{"formula": "PdCs2F6", "sg": "Fm-3m, no. 225", "xc": "r2SCAN", "Cs-projected mean phonon frequency [cm-1]": 60, "Pd-projected mean phonon frequency [cm-1]": 269, "F-projected mean phonon frequency [cm-1]": 293}
{"formula": "titanium monosulphide", "sg": "P-6m2, no. 187", "xc": "r2SCAN", "volumetric expansion from zero-point vibrations relative to the static lattice [% of volume]": 0.63, "volume V at T = 300 K [Å³ per atom]": 14.99, "ρ(300 K) [g/cm^3]": 4.43, "bulk modulus K0 in the static approximation [GPa]": 146, "bulk modulus B at 0 K [GPa]": 143, "bulk modulus B at 300 K [GPa]": 141, "measured": "TiS (P63/mmc): density 4.46 g/cm³; TiS (R-3m): volume 14.86 Å³/atom (diffraction)"}
{"formula": "Na2PdC2", "sg": "P-3m1", "xc": "r2SCAN", "electron polaron coupling constant α": 0.752, "e⁻ polaron binding energy [meV]": 18, "e⁻ polaron eff. mass [m0]": 0.28, "αh": 1.76, "stabilisation energy of the hole polaron [meV]": 47, "effective mass of the hole polaron [m0]": 1.6}
{"formula": "CaZr4(PO4)6", "sg": "R-3", "xc": "r2SCAN", "electron polaron coupling constant α": 12.1, "αh": 7.20, "mean longitudinal optical phonon energy [meV]": 76}
{"formula": "SnNiCu2O4", "sg": "P2/m, no. 10", "xc": "r²SCAN+U", "mean force-constant self-term for Cu [N/m]": 169, "mean force-constant self-term for Ni [N/m]": 201, "mean force-constant self-term for Sn [N/m]": 419, "mean force-constant self-term for O [N/m]": 237}
{"formula": "NdRbTe2", "sg": "R-3m, no. 166", "xc": "HSE06", "intrinsic electrical conductivity divided by the relaxation time at 900 K [×10¹⁸ per Ω m s]": 8e-05}
{"formula": "Au2S", "sg": "Pn-3m", "xc": "r2SCAN", "highest lattice vibrational frequency [cm-1]": 405, "average phonon frequency ⟨ω⟩ [cm-1]": 170, "first-moment Debye temperature [K]": 327, "maximum phonon gap [cm-1]": 205, "zero-point vibrational energy (ZPVE) [meV per atom]": 31.7, "heat capacity per unit mass at constant volume and 298 K [J g⁻¹ K⁻¹]": 0.160}
{"formula": "Ca3Ge2P4", "sg": "P21/c", "xc": "HSE06 with spin–orbit coupling", "intrinsic thermopower at 900 K with a scattering rate proportional to the density of states [uV/K]": 217}